First-principles data

1. Ba₂MgBi₂ [Cmc2₁, #36]: MS-PBEl hole effective mass mh* harmonically averaged over directions 0.213 m0
2. Co2Pd7Ni5 [P3m1], Ag substituting for Ni (site 5 of 5), 20% Ag: PBEsol density of electronic states g(E) within roughly 0.4 eV on either side of the Fermi level 1.363 states/eV per atom, spin polarisation in the vicinity of the Fermi level -58.10 %, net spin magnetisation per cell 8.519 Bohr magnetons, highest spin magnetic moment among all atomic sites 2.026 Bohr magnetons
3. Mg₂Y₃Au₂AgIn (110) surface [Amm2, #38], 5.8 Å thick film: PBEsol surface energy γ 1.27 J/m2
4. NbVO₅ [P2₁/m, #11], Ta replacing vanadium (Ta_V), 12.5% Ta doping: MS0 theoretical widest band gap in the vicinity of the Fermi level 2.312 eV, theoretical energy separation between the highest filled and lowest empty states 2.312 eV
5. BiVO₄ [Pbcn, #60]: HSE06 a 5.015 Å, cell parameter along the b axis 12.03 Å, c-axis lattice parameter 5.348 Å, theoretical density 6.671 g/cm³, ⟨dNN⟩ 1.801 Å, shortest interatomic distance 1.647 Å [experiment: a = 5.06, b = 12.02, c = 5.332 Å (diffraction, on the paper's own axes), density 6.57 g/cm³ (pucherite)]
6. GeSbTe₃ [R3̄, #148]: PET-OMat-S+D3(BJ) (machine-learned potential) atomic volume 31.3 Å^3/atom
7. BaCa₂ScTi₂O₉ [P3̄m1, #164]: HSE06 density of electronic states g(E) within roughly 0.4 eV on either side of the Fermi level 0.324 states/eV per atom, frequency of the highest optical mode at Γ in the computed cell 792.5 1/cm
8. ZrIn₂Al (100) surface [I4/mmm, #139], 6.2 Å thick film: SCAN+rVV10 density of electronic states g(E) within roughly 0.2 eV on either side of the Fermi level 0.622 states/eV per atom
9. ScNi₄Ga [F4̄3m, #216], Au replacing Ni (Au_Ni), substituted fraction x = 1/16: WC density of electronic states g(E) within roughly 0.4 eV on either side of the Fermi level 0.778 states/eV per atom
10. BeZnS2 [Pmn21], (010) surface, 7.2 Å film: PBEsol surface energy γ 0.58 J/m2
11. HfCuZn [P-62m]: PET-OMAD-S (machine-learned potential) E_form -0.24 eV/atom
12. HfPdNi (110) surface [I4mm, #107], 11.6 Å thick film: PET-OMat-S (machine-learned potential) surface energy γ 1.52 J/m2
13. rhombohedral KNbO₃, Se replacing O (Se_O), substituted fraction x = 1/21: MACE-MPA-0 (machine-learned potential) substitutional energy 4.52 eV
14. RaO [Fm-3m], (110) surface, 22.1 Å film: SCAN+rVV10 VBM depth below vacuum 2.62 eV
15. rock-salt CaO [Fm-3m], Sc substituting for Ca, 1 in 16: HSE06 theoretical widest band gap in the vicinity of the Fermi level 5.061 eV, theoretical energy separation between the highest filled and lowest empty states 0.000 eV [experiment: undoped CaO (NaCl type, Fm-3m): band gap 7.0 eV (approximate value)]
16. MgNi₆As₂P₂ [Amm2, #38]: LAK (remark: doubtful: it includes the strain energy of another functional's geometry) E_form -0.33 eV/atom
17. La₆SbBi₅ (010) surface [C2/m, #12], 20.8 Å thick film: HSE12s theoretical bandgap 0.00 eV
18. CoCu₄Al₅ (100) surface [C2/m, #12], 15.0 Å thick film: r²SCAN+rVV10 (remark: doubtful: it includes the strain energy of another functional's geometry) surface energy γ 2.01 J/m2
19. BaPbHf₂O₆ [Amm2, #38], Sn replacing Pb (Sn_Pb), substituted fraction x = 1/4: HSE06 theoretical widest band gap in the vicinity of the Fermi level 4.255 eV, theoretical energy separation between the highest filled and lowest empty states 4.255 eV
20. LaAl₃Si [I4mm, #107], In replacing Al (In_Al) (5-fold site), substituted fraction x = 1/15: vdW-DF3-opt2 density of electronic states g(E) within roughly 0.4 eV on either side of the Fermi level 0.457 states/eV per atom
21. Ba₃Mg₂Zn [P4/mmm, #123]: MACE-MPA-0 (machine-learned potential) wavenumber of the lowest-lying optical phonon at the Brillouin zone centre (negative if imaginary) 47.36 1/cm
22. Hf₂NiP (010) surface [P2₁/m, #11], 5.3 Å thick film: r²SCAN electron work function 3.62 eV
23. CaF2 [Pnma], Ti substituting for Ca, 1 in 8: HSE06 theoretical widest band gap in the vicinity of the Fermi level 5.816 eV, theoretical energy separation between the highest filled and lowest empty states 3.714 eV, net spin magnetisation per cell 2 Bohr magnetons, highest spin magnetic moment among all atomic sites 1.711 Bohr magnetons [experiment: undoped CaF2 (fluorite, Fm-3m): band gap 12.0 eV]
24. 2H-ScCuO₂ [P6₃/mmc, #194], Hg replacing Cu (Hg_Cu), substituted fraction x = 1/8: r²SCAN+rVV10 net spin magnetisation per cell 1 Bohr magnetons, highest spin magnetic moment among all atomic sites 0.132 Bohr magnetons
25. Sr₃Cu₂Ga₇ (100) surface [C2/m, #12], 4.6 Å thick film: PBEsol (remark: doubtful) density of electronic states g(E) within roughly 0.2 eV on either side of the Fermi level 0.583 states/eV per atom
26. Hf₂NbAg (110) surface [P4/mmm, #123], 7.1 Å thick film: PBEsol electron work function 4.33 eV
27. RhIr2Te6 [C2/m]: PET-MAD-S 1.6 (machine-learned potential) modulus of rigidity (Hill average) 39.67 GPa, VRH-averaged elastic modulus E 102.0 GPa, polycrystalline Poisson's ratio ν (Hill average) 0.285
28. RhZnSn (110) surface [F4̄3m, #216], 6.4 Å thick film: HSE06 (remark: doubtful: it includes the strain energy of another functional's geometry) surface energy γ 1.12 J/m2
29. Co₃Al₄ (101̄1) surface [R3̄m, #166], 6.8 Å thick film: r²SCAN ⟨dNN⟩ 2.374 Å, slab thickness d between the centres of the outermost atoms 5.770 Å, shortest interatomic distance 2.331 Å
30. SnGe2As4 [P-42m], Ga substituting for Sn, 1 in 4: PBEsol theoretical energy separation between the highest filled and lowest empty states 0.000 eV
31. Zr3S4Se2 [P-3m1], V substituting for Zr (next to 6 S), 8.33% V: r²SCAN+D3(BJ) a 3.682 Å, ⟨dNN⟩ (dopant site, 6-fold coordination) 2.449 Å, volume change per atom -1.804 %
32. Ti₂SnS₆ [P3̄1m, #162], Bi replacing Ti (Bi_Ti), substituted fraction x = 1/6: rev-vdW-DF2 substitutional energy 3.88 eV